DFT results

Q: What does r²SCAN give for tetragonal double perovskite Ba₂HoTaO₆?
A: The density ρ is 7.94 g/cm^3 and the energy above the convex hull of competing phases is -89 meV atom⁻¹.

In the lab, CdI2 (P63mc) shows a band gap of 3.2 eV (an indirect gap, at an unstated temperature, by optical absorption, on a single crystal).
Q: What does r2SCAN+rVV10 give for CdI₂ [P4₂/nmc, tetragonal]?
A: The calculated E_gap is 2.57 eV.

Task: estimate the HSE result for Tl₂Cu₂HfTe₄ [P4₂/mcm, tetragonal].
Answer: calculated E_gap 0.84 eV

Q: What does r²SCAN give for MgTi₂CN₂ [P6₃/mmc, hexagonal]?
A: The net magnetic moment μ is 0.00 μB per atom.

Q: What does r2SCAN+D4 give for ZrO(SO₄) [C2/c, monoclinic]?
A: The net magnetic moment μ is 0.00 μB per atom.

Task: estimate the HSE result for YBi₂Se₄Cl [C2/m, monoclinic].
Answer: calculated minimum direct band gap 2.32 eV

Q: What does r2SCAN, from the optical spectrum give for TiAl3-type Pd3In [I4/mmm]?
A: The plasma frequency of the conduction electrons is 5.92 eV.

Task: estimate the r²SCAN result for Hf₅H₃ [R3̄m, rhombohedral].
Answer: formation enthalpy -0.29 eV/atom

Q: What does HSE give for olivine-type Mg₂SnSe₄?
A: The calculated E_gap is 2.40 eV.

Task: estimate the r²SCAN result for Na₈HfMo₆O₂₄ [P2₁/c, monoclinic].
Answer: density ρ 3.81 g/cm^3, energy above the convex hull of competing phases 19 meV atom⁻¹ and cohesive energy (E_coh) 5.32 eV/atom

Q: What does r²SCAN give for LaCo₄Ge₃P₉ [R3, rhombohedral]?
A: The cell volume per atom is 14.6 Å^3/atom.

Task: estimate the r2SCAN+rVV10 result for hexagonal Na3Sb [P63/mmc].
Answer: max(⟨me*⟩, ⟨mh*⟩) 1.42 mₑ and electron vs. hole anisotropy contrast 3.9